Calculated properties

Cs2AgYF6 in Fm-3m by HSE → net spin moment 0.00 Bohr magnetons per atom
Al2Ba3N4 in Pnna, No. 52 by r²SCAN (remark: without LO-TO splitting) → highest phonon wavenumber at q = 0 (without LO–TO splitting) 694 cm^-1
Ti4ZrH5 in P42/n, No. 86, element: H by a learned potential, harmonic, on a structure that the potential relaxed and DFT didn't → MLIP-predicted lowest ω_opt(Γ) (< 0 if imaginary) 83 cm^-1, highest Γ-point phonon frequency without LO-TO splitting (machine-learning potential) 1577 cm^-1, MLIP-predicted frequency of the softest cell-doubling mode (negative for an unstable mode) 23 cm^-1, phonon ω_max (MLIP) 1591 cm^-1
CuI in P3m1, No. 156 by r2SCAN+rVV10 → E_f -0.14 eV per atom; vs measured: CuI (marshite, F-43m): formation enthalpy -67.8 kJ/mol, or -0.351 eV/atom (298 K)
chalcopyrite-type FeAgS2 by r2SCAN+rVV10 → conduction-band effective mass 1.40 m_0
CaSrI2F2 in P4mm, No. 99 by r2SCAN+rVV10 → density 4.60 g/cm³, formation energy ΔEcp relative to the most competing phases 12 meV/atom, E_coh 4.59 eV per atom
PbFCl-type CaHBr by r²SCAN → net spin moment 0.00 Bohr magnetons per atom
Al2Zn2La in I4/mmm, No. 139, wavelength: 633, thickness: 10 by PBEsol, for the best-conducting or the mean polarisation → energy ħω_pl of the lowest plasma resonance (highest-conductivity or mean polarisation) 12.99 eV
TiP in Fm-3m by GGA-PBEsol → density 4.37 g/cm³, density of states at the Fermi level 0.62 per eV per atom; vs measured: TiP (hexagonal, P63/mmc): density 4.08 g/cm³ (298 K)
MoWTe2 in P-6, No. 174 by r2SCAN+rVV10 → E_f -0.14 eV per atom
Bi2TeSe2 in R3m by HSE06 with spin-orbit coupling → uniaxial spin fraction at the CB edge (HSE06) 50 %, conduction-band-edge spin splitting calculated with HSE06 134 meV, HSE06 band-gap energy (SOC included) 0.33 eV, valence-band-edge spin splitting calculated with HSE06 41 meV, Rashba spin-orbit coupling parameter at the bottom of the conduction band in HSE06 1.68 eV Å, HSE06 overall share of conduction-band-edge spins along a single axis 50 %; vs measured: Bi2TeSe2 (alloy, R-3m): band gap 0.25 eV (ARPES at 10-80 K)
AgSrSb in P63/mmc, No. 194, temperature: 600, bands: hse06, carriers: electrons, doping: 19 by strained cells' levels (r2SCAN, without spin-orbit coupling) → electron deformation potential 3.4 eV
MgB2C2 in I4/mcm, No. 140 by HSE → computed energy gap 1.51 eV
AlInS3 in P61, No. 169 by r2SCAN+rVV10 → average volume per atom 23.2 Å³ per atom
GaFeCu2Te4 in I-4, No. 82 by HSE → computed direct gap Eg^dir 0.86 eV
Th2CuPN2 in P63/mmc, No. 194, temperature: 300 by Boltzmann equation in r2SCAN → orientation-averaged phonon thermal conductivity at 300 K from r²SCAN Boltzmann transport calculations 8.45 W/mK
Si3As2PCl3 in P31m, No. 157 by r2SCAN+rVV10 → electron effective mass for density of states calculations 1.79 m_0, smallest principal value of the conduction-band effective mass tensor 0.23 m_0, electron effective mass in the heaviest direction 1.65 m_0, splitting between the lowest and next conduction bands at the conduction band minimum 1.01 eV, hole density-of-states effective mass 1.80 m_0, hole effective mass in the lightest direction 0.42 m_0
In2BF5 in P-1, No. 2 by G0W0 from r2SCAN → computed Eg,dir − Eg (G0W0, no excitonic effects) 0.17 eV
K3HBr2 in P-3m1, No. 164 by HSE → computed energy gap 4.60 eV
Al3AsS3 in Pmm2, No. 25, gap: HSE06, wavelength: 589, thickness: 500 by r2SCAN with independent particles and HSE06's gap, at 589 nm → refractive index n at 589 nm (below the direct band gap) 2.39, Δn at 589 nm (for hν < direct Eg) 0.017
beta-ZrNI by rev-vdW-DF2 → density 6.12 g/cm³, formation energy ΔEcp relative to the most competing phases -115 meV/atom; vs measured: ZrNI (FeOCl type, Pmmn): density 5.31 g/cm³ (X-ray density, X-ray powder diffraction)
Lu2O2S in P-3m1, No. 164 by HSE → computed direct gap Eg^dir 4.29 eV; vs measured: band gap 4.48 eV (powder, diffuse reflectance)
Ag3Li2H in P-3m1, No. 164 by GGA-PBEsol → intrinsic (phonon-limited) resistivity along the easy transport direction at 300 K 3.20 micro-ohm cm, ratio of the largest to the smallest principal resistivity 6.78, 300 K nanowire resistivity for a square cross section 8 nm on a side 9.0 micro-ohm cm
Br2ClF in P21/m, No. 11 by r2SCAN+rVV10 → E_f -0.32 eV per atom